Computed values

* Ag$_8$SnSe$_6$ (Pmn2$_1$): DFT (PBEsol) (remark: it relaxed far from the starting structure) formation energy per atom -0.11 eV per atom [expt.: formation enthalpy = -320.4 kJ/mol (EMF with Ag4RbI5 solid electrolyte)]
* hP12-WB$_2$: revPBE formation energy per atom -0.33 eV per atom
* Heusler Pd$_2$HfGa: vdW-DF-cx formation energy per atom -0.75 eV per atom
* K$_3$Ta$_2$AsSe$_{11}$ (Cc): rVV10 formation energy per atom -0.70 eV per atom
* β-MnB: PBE+D3 formation energy per atom -0.55 eV per atom [expt.: formation enthalpy = -75.3 kJ/mol (orthorhombic, 298.15 K)]
* P-phase NaNbO$_3$: DFT (r2SCAN) formation energy per atom -2.76 eV per atom [expt.: formation enthalpy = -1325 kJ/mol (rhombic, 298 K)]
* RhGa$_3$ (P4$_2$/mnm): BEEF-vdW, with its ensemble's spread formation energy per atom -0.38 eV per atom [expt.: formation enthalpy = -179.6 kJ/mol (powder, high-temperature direct synthesis calorimetry)]
* PbVO$_2$(SeO$_3$)F (Pbca): r2SCAN+rVV10 formation energy per atom -1.89 eV per atom
* α-GeTe (R3m): MS2 formation energy per atom -0.06 eV per atom [expt.: formation enthalpy = -33.5 kJ/mol]
* cubic Laves phase LuAl2 (Fd-3m): MS2 formation energy per atom -0.51 eV per atom
* rock-salt BaTe (Fm$\bar{3}$m): BEEF-vdW formation energy per atom -1.87 eV per atom [expt.: formation enthalpy = -64.4 kcal/mol, or -1.4 eV/atom (298 K)]
* BeI2 (I41/acd): revPBE+D3 formation energy per atom -0.46 eV per atom [expt.: BeI2 (phase not stated): formation enthalpy = -192.5 kJ/mol (298.15 K)]
* SnGeS$_3$ (P2$_1$/c): optB86b-vdW formation energy per atom -0.43 eV per atom
* tetragonal Na$_3$SbS$_4$ (P$\bar{4}$2$_1$c): r2SCAN, corrected for spin-orbit coupling formation energy per atom -0.94 eV per atom
* K$_2$Mg(CO$_3$)$_2$ (R$\bar{3}$m): HSE06+D3 formation energy per atom -2.05 eV per atom
* ordered Ba$_{0.5}$Sr$_{0.5}$TiO$_3$ (Fm$\bar{3}$m): vdW-DF-cx formation energy per atom -3.32 eV per atom
* UO (Fm$\bar{3}$m): DFT (PBEsol) formation energy per atom -2.26 eV per atom
* Mn2SiO4 (Pnma): vdW-DF-cx formation energy per atom -2.02 eV per atom [expt.: formation enthalpy = -1730.5 kJ/mol (298 K)]
* Fe$_2$Ge$_3$ (P$\bar{4}$c2): vdW-DF-cx formation energy per atom -0.20 eV per atom
* NbFeSb (F$\bar{4}$3m): OFR2 formation energy per atom -0.37 eV per atom
* SrMgSnSe$_4$ (Fdd2): AM05 formation energy per atom -1.08 eV per atom
* ZrPd (Cmcm): rev-vdW-DF2 formation energy per atom -0.68 eV per atom [expt.: ZrPd (Cm): formation enthalpy = -122.6 kJ/mol (high-temperature mixing calorimetry at 1400 K)]
* Th$_7$Rh$_3$ (P6$_3$mc): MACE-MPA-0 (a learned potential that was trained on PBE), at its own relaxed structure and not DFT's formation energy per atom -0.59 eV per atom [expt.: formation enthalpy = -0.7849 eV/atom (hexagonal, 298 K)]
* Ni3S4 (Fd-3m): r2SCANh formation energy per atom -0.52 eV per atom [expt.: formation enthalpy = -301.11 kJ/mol (298 K)]